Simulation summary

- GaIn3SSe3 in R3m, at 1 GPa: rVV10 V/N 27.7 A^3/atom
- Mg5O6Zn in P-6m2, at 2 GPa: PET-OMat-S (machine-learned potential) V/N 11.3 A^3/atom
- Sc2CuIn in P4/mmm, at 1 GPa: PET-OMAD-S (machine-learned potential) V/N 18.9 A^3/atom
- CaCu4In in F-43m, -0.75% uniaxial strain along [001]: DFT-PBEsol V/N 15.1 A^3/atom
- AsMgRu in P-62m: TM V/N 15.4 A^3/atom
- F8MgNbO2V in Cm: BEEF-vdW V/N 15.9 A^3/atom
- CdBiP in I212121: DFT-PBEsol V/N 26.4 A^3/atom
- lanthanum bromide (LaBr3) in Cmcm: SevenNet-l3i5+D3(BJ) (machine-learned potential) V/N 30.5 A^3/atom [lab value: LaBr3 (P63/m): volume = 30.98 Å³/atom (diffraction)]
- GaNi2Zn in P4/mmm: hybrid DFT (HSE06) V/N 11.9 A^3/atom
- silver indium telluride (AgInTe2) in I-42d, +1.5% uniaxial strain along [110]: r2SCAN+rVV10 V/N 33.6 A^3/atom [lab value: unstrained AgInTe2 (I-42d): volume = 33.02 Å³/atom (diffraction)]
- Mo2P3 in P-6m2: mBEEF V/N 15.3 A^3/atom
- Mo2Nb3Ru in P4/mmm: PET-OMAD-S (machine-learned potential) V/N 16.0 A^3/atom
- ordered ZnS0.2Te0.8 in R3m: MACE-MPA-0 (machine-learned potential) V/N 28.0 A^3/atom
- Al2As3In2P in Pmm2: PET-OMat-S (machine-learned potential) V/N 25.6 A^3/atom
- SiTi3 in Pm-3n: optB86b-vdW V/N 15.3 A^3/atom
- Au2Pd2SnSb in R3m: hybrid DFT (HSE06) V/N 20.9 A^3/atom
- Ni3InSn2 in P6/mmm, +1.5% biaxial strain in the (0001) plane: hybrid DFT (HSE06) V/N 17.3 A^3/atom
- CGePt2Zr2 in R3m: DFT-PBEsol V/N 17.8 A^3/atom
- FeNi10Pt in C2/m: EAM (force field) V/N 11.0 A^3/atom
- Au3Sc2Zn in P-3m1: SG4 V/N 17.7 A^3/atom
- Mo2Ge in I4/mmm: DFT (r2SCAN) V/N 15.1 A^3/atom
- Ca2Au in Cmce, -0.5% uniaxial strain along [100]: DFT-PBEsol V/N 32.7 A^3/atom
- rock-salt calcium oxide in Fm-3m: B3LYP V/N 14.2 A^3/atom [lab value: volume = 13.92 Å³/atom (300 K, diffraction)]
- Li4TeSeS4 in C2/m: SCAN+rVV10 V/N 18.8 A^3/atom
- AsMgNi2P in Fmm2: DFT (r2SCAN) V/N 14.2 A^3/atom
- P2ScTi in R-3m: MACE-MPA-0 (machine-learned potential) V/N 16.7 A^3/atom
- manganese gallium nitride (Mn3GaN) in P4/mmm: hybrid DFT (HSE06) (remark: not the ground state) V/N 13.9 A^3/atom [lab value: Mn3GaN (Pm-3m): volume = 11.85 Å³/atom (diffraction)]
- Al2In2N7Sc3 in R-3m, -2% biaxial strain in the (0001) plane: hybrid DFT (HSE06) V/N 10.4 A^3/atom
- CMo2N3Nb2 in P3m1: DFT (r2SCAN) V/N 10.5 A^3/atom
- SrTiO3 in Imma: r2SCAN+rVV10 V/N 11.8 A^3/atom [lab value: SrTiO3 (Pm-3m): volume = 11.91 Å³/atom (diffraction)]
- AgAu in R-3m: BEEF-vdW V/N 18.5 A^3/atom
- GeI2Sr4Te in P2/m: DFT (r2SCAN) V/N 38.9 A^3/atom